crystal  symmetry  case  theory  remark  theoretical smallest direct gap [eV]  measured
ordered W0.5Mo0.5Te2  P-6m2, no. 187  -  LDA  -  0.920  -
2H-WSe2  P63/mmc  +0.5% biaxial strain in the (0001) plane  PBE+D3(BJ)  -  1.498  unstrained WSe2 (P63/mmc): smallest direct gap = 1.69 eV (0 K, reflectance of the A exciton)
ordered Zr0.5Hf0.5O2  P-4m2, no. 115  +2% biaxial strain in the (001) plane, other dimensions held  HSE06@PBE  -  6.053  -
Cu2PtWO6  R-3  -  r2SCAN  doubtful: the gap is so narrow that the bands may be crossed or inverted  0.279  -